Calculated properties

tetragonal In4PbBi3 (#140) was studied in r²SCAN, where its volume equals 29.8 Å³/atom.
trigonal TaBSe (#164) was studied in r2SCAN+rVV10, where its volume equals 15.2 Å³/atom.
Within r2SCAN+rVV10, La3GaTe6 (Cmc21) is found to have a volume of 35.8 Å³/atom.
Within r2SCAN+rVV10, monoclinic Sb2OSe2 (#12) is found to have a volume of 23.9 Å³/atom.
Within r²SCAN, tetragonal Fe5Al4Si (#123) is found to have a volume of 12.1 Å³/atom.
Within r²SCAN, Fe2Ir (Cmcm) (no spin) is found to have a volume of 11.5 Å³/atom.
Within r2SCAN+rVV10, monoclinic ordered SnTe0.25S0.75 (#6) is found to have a volume of 26.8 Å³/atom.
rhombohedral BiSb3Te6 (#166) was studied in HSE06+D3, where its volume equals 30.7 Å³/atom.
Within r²SCAN, cubic Fe6Ga2B (#225) is found to have a volume of 11.8 Å³/atom.
orthorhombic YNiIn2 (#63) was studied in r2SCAN+rVV10, where its volume equals 20.3 Å³/atom. In experiments on it, the volume is 20.52 Å³/atom (diffraction).
monoclinic Li2Pd3Pt (#12) was studied in r²SCAN, where its volume equals 14.2 Å³/atom.
tetragonal AgZn2AlTe4 (#121) was studied in HSE06+D3, where its volume equals 28.4 Å³/atom.
Within r2SCAN+rVV10, orthorhombic HfTe5 (#63) is found to have a volume of 33.6 Å³/atom. Measurements on it find a volume of 32.95 Å³/atom (diffraction).
tetragonal Sr4BiAsO (#107) was studied in r2SCAN+rVV10, where its volume equals 29.5 Å³/atom.
Within r2SCAN+rVV10, rhombohedral YZnPO (#166) is found to have a volume of 16.3 Å³/atom.
Within r2SCANh, tetragonal ordered Ba0.8Sr0.2O (#87) is found to have a volume of 20.4 Å³/atom.
Within r²SCAN, Zr5Sn3O (P63/mcm) (no spin) is found to have a volume of 19.8 Å³/atom.
Within r2SCAN+rVV10, YInO3 (Pnma) is found to have a volume of 12.8 Å³/atom. Measurements on YInO3 (P63cm) find a volume of 13.86 Å³/atom (diffraction).
Within r²SCAN, trigonal Ca4Sb2O9 (#165) is found to have a volume of 13.6 Å³/atom.
Within HSE06, orthorhombic ordered Mg0.75Cd0.25O (#65) is found to have a volume of 10.3 Å³/atom.
Within r2SCAN+rVV10, orthorhombic AlPSe2S2 (#16) is found to have a volume of 27.1 Å³/atom.
Within r²SCAN, cubic LuPd3 (#221) is found to have a volume of 16.6 Å³/atom. Experimentally, it has a volume of 16.35 Å³/atom (diffraction).
Within r2SCAN+rVV10, tetragonal CuBe2GaTe4 (#82) is found to have a volume of 24.5 Å³/atom.
hexagonal TiVSnC (#186) was studied in PBEsol, where its volume equals 13.8 Å³/atom.
Within r²SCAN, tetragonal Hf2SbO2 (#139) is found to have a volume of 15.4 Å³/atom.
Within r²SCAN, BaAlO(BO3) (C2/c) (no spin) is found to have a volume of 15.2 Å³/atom.
Within r2SCAN+U, monoclinic SrNi2(PO4)2·2H2O (#12) is found to have a volume of 9.5 Å³/atom. In the lab, it shows a volume of 9.52 Å³/atom (296 K, diffraction).
monoclinic La4B2N5 (#12) was studied in r²SCAN, where its volume equals 15.0 Å³/atom.
perovskite TbScO3 was studied in r²SCAN, where its volume equals 12.3 Å³/atom. In the lab, it shows a volume of 12.39 Å³/atom (diffraction).
Within r²SCAN, ScAlGe (Cmcm) is found to have a volume of 17.9 Å³/atom.
orthorhombic TbWFe11 (#44) was studied in r²SCAN, where its volume equals 13.3 Å³/atom.
rhombohedral SrCa2(PO4)2 (#148) was studied in HSE06, where its volume equals 12.0 Å³/atom.